Calculated properties

InGaZnO4 in R3m, Fe substituting for Ga, 1/7 substitution / HSE06 / calculated largest energy gap near the Fermi level 2.774 eV / calculated energy gap between occupied and unoccupied states 2.774 eV / M_tot per cell 5 μ_B / largest atomic spin magnetic moment 4.083 μ_B; vs experiment: undoped InGaZnO4 (R-3m): band gap 3.27 eV (powder, optical gap)
GaAlNP in Pmc2_1, O substituting for N, 1/8 substitution / HSE06 / calculated largest energy gap near the Fermi level 0.911 eV / calculated energy gap between occupied and unoccupied states 0.000 eV
half-Heusler ZrPdGe in F-43m / GW (G0W0 from r2SCAN) / calculated largest energy gap near the Fermi level 1.016 eV / calculated energy gap between occupied and unoccupied states 1.016 eV
RaPdO2 in Cmcm, Se substituting for O, 1/16 substitution / DD-r2SCANH / calculated largest energy gap near the Fermi level 2.793 eV / calculated energy gap between occupied and unoccupied states 2.793 eV
BeZn3Se4 in R3m / LDA (VWN) / calculated largest energy gap near the Fermi level 1.465 eV / calculated energy gap between occupied and unoccupied states 1.465 eV
BeZn3SeTe3 in Cm, neutral Se-on-Te antisite defect (next to 4 Zn), 32 atoms per supercell / r2SCAN+D4 / calculated largest energy gap near the Fermi level 1.494 eV / calculated energy gap between occupied and unoccupied states 1.494 eV
Pb7S3Se4 in C2/m, P substituting for S (site 1 of 2), 1/9 substitution / HSE06 / calculated largest energy gap near the Fermi level 0.559 eV / calculated energy gap between occupied and unoccupied states 0.000 eV
Mg3V2O8 in Cmce, W substituting for V, 1 in 4 / HSE06 / calculated largest energy gap near the Fermi level 2.474 eV / calculated energy gap between occupied and unoccupied states 2.344 eV / M_tot per cell 1 μ_B / largest atomic spin magnetic moment 0.784 μ_B; vs experiment: undoped Mg3V2O8 (Cmce): optical gap 3.85 eV (fundamental absorption boundary, optical absorption)
MgCdZn4S6 in R3m / AK13 / calculated largest energy gap near the Fermi level 3.273 eV / calculated energy gap between occupied and unoccupied states 3.273 eV
ZrSe2 in P63/mmc / HSE06+D3(BJ) / calculated largest energy gap near the Fermi level 0.210 eV / calculated energy gap between occupied and unoccupied states 0.210 eV; vs experiment: ZrSe2 (P-3m1): band gap 1.18 eV
MgZnHfO4 in Imma / PBEsol+U / calculated largest energy gap near the Fermi level 3.375 eV / calculated energy gap between occupied and unoccupied states 3.375 eV
Pb3CdS2Se2 in R3m, P substituting for S (next to 3 Cd and 3 Pb), 1/8 substitution / mBEEF / calculated largest energy gap near the Fermi level 0.931 eV / calculated energy gap between occupied and unoccupied states 0.000 eV
In5SnSb3Te in P1, neutral vacant Sb site (site 1 of 3), 30 atoms per supercell / HSE06 / calculated largest energy gap near the Fermi level 0.314 eV / calculated energy gap between occupied and unoccupied states 0.000 eV
ordered Sc0.625In0.375N in Fmm2 / HISS / calculated largest energy gap near the Fermi level 3.089 eV / calculated energy gap between occupied and unoccupied states 3.089 eV
TeAsI in P21/m / rVV10 / calculated largest energy gap near the Fermi level 0.847 eV / calculated energy gap between occupied and unoccupied states 0.847 eV
monoclinic WO3 in P21/c, Se substituting for W (site 2 of 2), 1 in 8 / GW (G0W0 from r2SCAN) / calculated largest energy gap near the Fermi level 2.469 eV / calculated energy gap between occupied and unoccupied states 2.469 eV; vs experiment: undoped WO3 (P21/c): band gap 2.6 eV
PbB4O7 in Pmn21, P substituting for O (site 1 of 4), 1 in 28 / HSE06 / calculated largest energy gap near the Fermi level 1.702 eV / calculated energy gap between occupied and unoccupied states 1.702 eV / M_tot per cell 1 μ_B / largest atomic spin magnetic moment 0.311 μ_B
NaMg2AlS4 in I-42m, In substituting for Al, 1 in 8 / HSE06 / calculated largest energy gap near the Fermi level 4.341 eV / calculated energy gap between occupied and unoccupied states 4.341 eV
ordered Ga0.75Al0.25Se0.75S0.25 in P3m1 / DD-RSH-CAM / calculated largest energy gap near the Fermi level 2.178 eV / calculated energy gap between occupied and unoccupied states 2.178 eV
ordered In0.25Al0.75N in R3m, Ga substituting for Al (site 1 of 3), 1/12 substitution / RS-DDH / calculated largest energy gap near the Fermi level 2.792 eV / calculated energy gap between occupied and unoccupied states 2.792 eV
Ba2GeNAs in P21/m / LAK / calculated largest energy gap near the Fermi level 0.258 eV / calculated energy gap between occupied and unoccupied states 0.258 eV
Ta2WMo2S10, sheet / HISS / calculated largest energy gap near the Fermi level 1.297 eV / calculated energy gap between occupied and unoccupied states 0.000 eV
Sr3CaO4 in Pm-3m, neutral He interstitial, 32-atom cell / DD-r2SCANH / calculated largest energy gap near the Fermi level 6.250 eV / calculated energy gap between occupied and unoccupied states 6.250 eV
CsInBr3 in P-1, Se substituting for Br (site 1 of 3), 1/18 substitution / HSE06 (remark: doubtful) / calculated largest energy gap near the Fermi level 1.278 eV
CuBS2 in I-42d, O substituting for S, 1 in 16 / LDA / calculated largest energy gap near the Fermi level 1.685 eV / calculated energy gap between occupied and unoccupied states 1.685 eV; vs experiment: CuBS2 (I-42d): optical gap 3.61 eV (at an unstated temperature, by diffuse reflectance, on a powder)
Sr2TaNO3 in Cmcm / DD-r2SCANH / calculated largest energy gap near the Fermi level 2.606 eV / calculated energy gap between occupied and unoccupied states 2.606 eV
Ca2PbI6 in P-31m, neutral O interstitial, 27-atom cell / HSE06+SOC / calculated largest energy gap near the Fermi level 2.826 eV / calculated energy gap between occupied and unoccupied states 2.826 eV
Ba2CN2Br2 in C2/m, Se substituting for Br, 1/8 substitution / HISS / calculated largest energy gap near the Fermi level 3.349 eV / calculated energy gap between occupied and unoccupied states 1.938 eV / M_tot per cell 1 μ_B / largest atomic spin magnetic moment 0.802 μ_B
Zn4P6N12O in I-43m, Sb substituting for Zn, 1/8 substitution / r2SCAN+D3(BJ)-ATM / calculated largest energy gap near the Fermi level 2.470 eV / calculated energy gap between occupied and unoccupied states 0.000 eV
PdSe6Cl2 in P2_1/c, As substituting for Se (site 1 of 3), 1/24 substitution / DD-r2SCANH / calculated largest energy gap near the Fermi level 1.589 eV / calculated energy gap between occupied and unoccupied states 1.589 eV / M_tot per cell 1 μ_B / largest atomic spin magnetic moment 0.430 μ_B
Hf2TiS2Se4 in P3m1 / SCAN0 / calculated largest energy gap near the Fermi level 1.438 eV / calculated energy gap between occupied and unoccupied states 1.438 eV
SrTiSi2O7 in Cmcm, Mo substituting for Ti, 1 in 4 / HSE06 / calculated largest energy gap near the Fermi level 3.488 eV / calculated energy gap between occupied and unoccupied states 2.295 eV